Simulation summary

Q: What does r2SCAN give for a two-dimensional (2D) nanosheet of ZrHf2S3Se3 in Cm (3 layers) (remark: doubtful)?
A: The electron affinity (EA) is 5.16 eV.

Q: What does PET-OMat-S (machine-learned potential) give for Bi2AgCoY2 in R3m?
A: The formation energy is -0.46 eV/atom.

Task: estimate the GFN1-xTB (tight binding) result for MoW3Se12 in P4.
Answer: volume 26.1 A^3/atom

As measured, SnO2 (P42/mnm) has a work function of 4.9 eV.
Q: What does PBEsol give for a (001)-oriented surface of anatase-type SnO2 (5.2 Å film) (remark: doubtful: the k-mesh, or the interpolation on it, may be too coarse)?
A: The work function φ is 5.99 eV.

Task: estimate the PBEsol result for a (010)-oriented surface of NiSi in Pmmn (9.8 Å film).
Answer: γ_surf 1.92 J/m²

Q: What does PBEsol give for a neutral vacant As site (VAs) in CdAs2O6 in P-31m (27-atom cell, from the pure elements)?
A: The ΔEf is 11.94 eV.

Experiment gives TiPbO3 (P4mm) a volume of 12.67 Å³/atom (158 K, diffraction).
Task: estimate the SevenNet-0+D3(BJ) (machine-learned potential) result for tetragonal TiPbO3 in P4mm.
Answer: volume 12.8 A^3/atom

Q: What does r2SCAN give for a neutral vacant Si site (VSi) (site 2 of 4) in CSi7 in P-4m2 (32-atom cell, C-rich)?
A: The ΔEf is 3.14 eV.

Q: What does PBE give for TiGeSi in Fdd2?
A: The average DOS within approximately ±0.2 eV of the Fermi level is 0.358 states/eV per atom.

Task: estimate the HSEsol result for a slab cut parallel to the (010) plane of PbTe (about 8 Å thick, with Se for the outermost Te).
Answer: electron affinity (EA) 4.29 eV

Q: What does r2SCAN give for a (11-20)-oriented surface of CoMn in P-6m2 (4.9 Å film) (remark: doubtful)?
A: The calculated Eg is 0.00 eV.

Q: What does PBEsol give for N-site C (CN) (site 2 of 6) in AlGa5N6 in P3m1 (1 in 24)?
A: The calculated width of the largest electronic gap close to EF is 1.808 eV and the calculated gap between the highest occupied and lowest unoccupied levels is 0.000 eV.